Calculated properties

formula; space group; system; theory; remark; result; measured
TiMo2RuN2; Imm2; (100) surface, 4.2 Å film; GGA-PBEsol; -; near-Fermi-level density of states (DOS, window half-width ≈ 0.2 eV) 0.875 states/eV per atom; -
V2O5; -; (010) film, about 12 Å thick; r2SCAN+rVV10; -; electron affinity (EA) 5.4 eV; -
MoSe2; -; sheet; LDA; -; "length of lattice vector a 3.241 Å; mean NN distance 2.498 Å; z_max − z_min of the atomic positions 3.310 Å; average distance from Se to its 3 nearest neighbors 2.498 Å"; -
TmZn; Pm-3m, #221; (110) surface plane, 4.9-Å-thick slab; r²SCAN; -; "near-Fermi-level density of states (DOS, window half-width ≈ 0.2 eV) 1.696 states/eV per atom; near-EF spin polarization -66.00 %; maximum site-projected spin moment 1.406 μB"; -
B1 sodium bromide; -; -; GGA-PBEsol; -; mean atomic volume 26 Å³/atom; volume 26.65 Å³/atom (305 K, diffraction)
ZrSn3S8; P2/m, #10; two-dimensional crystal, 1-layer-thick film; PBE+D3(BJ); -; calculated lowest direct bandgap 1.267 eV; -
Li2PtSb; F-43m; Pb substituting for Sb, 1 in 8; GGA-PBE; -; "length of lattice vector a 6.376 Å; mean distance between the dopant and its 8 nearest neighbours 2.825 Å; volumetric strain based on volume per atom 0.998 %"; -
CsAgF3; I4/mcm, #140; -; r²SCAN; -; mean atomic volume 18 Å³/atom; volume 17.94 Å³/atom (diffraction)
ordered GaP0.2As0.4Sb0.4; Imm2, #44; -; PET-MAD-S 1.6 (machine-learned potential); -; bulk modulus K 59 GPa; -
Bi6Te5Se; P3m1, #156; neutral interstitial N atom, 36-atom simulation cell; PBE+D3(BJ); -; maximum displacement of a host atom from its unrelaxed position 0.621 Å; -
In2AlPAs2; Cm; -; r²SCAN; -; "calculated largest energy gap near the Fermi level 0.931 eV; calculated E_LUMO − E_HOMO 0.931 eV"; -
VReSi4; C2/m, #12; (100) surface plane, 15.4-Å-thick slab; GGA-PBE; -; E_vac − EF 4.5 eV; -
ordered InSe0.75S0.25; P3m1, #156; neutral antisite Se on the S sublattice, 32-atom simulation cell; PBE0@PBE; -; "calculated largest energy gap near the Fermi level 1.754 eV; calculated E_LUMO − E_HOMO 1.754 eV"; -
B1 hafnium carbide; -; O-on-C substitution, 1 of 16 replaced; GGA-PBE; -; "length of lattice vector a 4.643 Å; mean distance between the dopant and its 6 nearest neighbours 2.374 Å; volumetric strain based on volume per atom -0.266 %"; -
TeSO6; R-3; -; LDA; -; "calculated largest energy gap near the Fermi level 1.251 eV; calculated E_LUMO − E_HOMO 1.251 eV"; -
ordered Cd0.5Hg0.5S0.5Te0.5; R3m, #160; I-on-S substitution, 1 of 7 replaced; GGA-PBEsol; -; "length of lattice vector a 4.452 Å; mean distance between the dopant and its 4 nearest neighbours 3.112 Å; volumetric strain based on volume per atom 3.749 %"; -
InPS4; I-4, #82; neutral antisite In on the P sublattice, 30-atom simulation cell; GGA-PBEsol; doubtful; "total spin moment per cell 1.925 μB; maximum site-projected spin moment 0.177 μB"; -
HAlO2; -; sheet; HSE; -; "calculated largest energy gap near the Fermi level 5.739 eV; calculated E_LUMO − E_HOMO 5.739 eV"; -
CsCl-type cobalt monosilicide; -; Pt-on-Co substitution, 25% Pt doping; GGA-PBE; doubtful; "near-Fermi-level density of states (DOS, window half-width ≈ 0.4 eV) 0.734 states/eV per atom; near-EF spin polarization -32.71 %"; -
RbSbF6 (rubidium hexafluoroantimonate); R-3, #148; (11-20) surface plane, 3.9-Å-thick slab; GGA-PBEsol; -; calculated E_gap 5.6 eV; -
Ra (radium); Im-3m, #229; (110) surface plane, 17.9-Å-thick slab; LDA; -; near-Fermi-level density of states (DOS, window half-width ≈ 0.2 eV) 1.058 states/eV per atom; -
HfZrN; Pmn21, #31; -; r2SCAN+SOC; -; near-Fermi-level density of states (DOS, window half-width ≈ 0.4 eV) 0.415 states/eV per atom; -
3R-WS2; R3m; sheet, 5 layers; PBE+D3(BJ); -; "mean NN distance 2.408 Å; z_max − z_min of the atomic positions 27.38 Å; average layer-to-layer distance 6.056 Å"; -
ordered W0.75Mo0.25Se1.5Te0.5; Pm, #6; -; PBE+D3(BJ); -; conduction-band effective mass 0.58 m₀; -
MnZn; Pm-3m, #221; Ni-on-Mn substitution, 6.25% Ni doping; GGA-PBEsol; -; "near-Fermi-level density of states (DOS, window half-width ≈ 0.4 eV) 0.597 states/eV per atom; near-EF spin polarization -42.53 %; total spin moment per cell 41.44 μB; maximum site-projected spin moment 2.835 μB"; -
Hf2TiC3; I4/mmm, #139; neutral interstitial H atom, 30-atom simulation cell; GGA-PBEsol; -; near-Fermi-level density of states (DOS, window half-width ≈ 0.4 eV) 0.165 states/eV per atom; -
Ca3Cu2O4Cl2; I4/mmm, #139; neutral interstitial F atom, 44-atom supercell, elemental reference states; LDA; doubtful: it includes the strain energy of another functional's geometry; defect formation energy -2.0 eV; -
anti-CdI2-type tantalum hemicarbide; -; (10-10) surface plane, 16.1-Å-thick slab; r²SCAN; -; surface energy per unit area 3.9 J/m2; -
L12 Ag3Au; Pm-3m, #221; -; r²SCAN; doubtful: it includes the strain energy of another functional's geometry; mixing enthalpy (reference states: Ag and Au, both in space group Fm-3m) -58.44 meV atom⁻¹; -
GeC7; P-43m; neutral Li interstitial, 32-atom cell; LDA; -; maximum displacement of a host atom from its unrelaxed position 0.116 Å; -
MgSiAs2 (magnesium silicon arsenide); P3m1, #156; (11-20) surface plane, 6.0-Å-thick slab; PBEsol+D3(BJ); -; E_vac − EF 5.1 eV; -
Ta3Ge5Si; C2, #5; (001) surface plane, 20.3-Å-thick slab; GGA-PBE; -; E_vac − EF 4.4 eV; -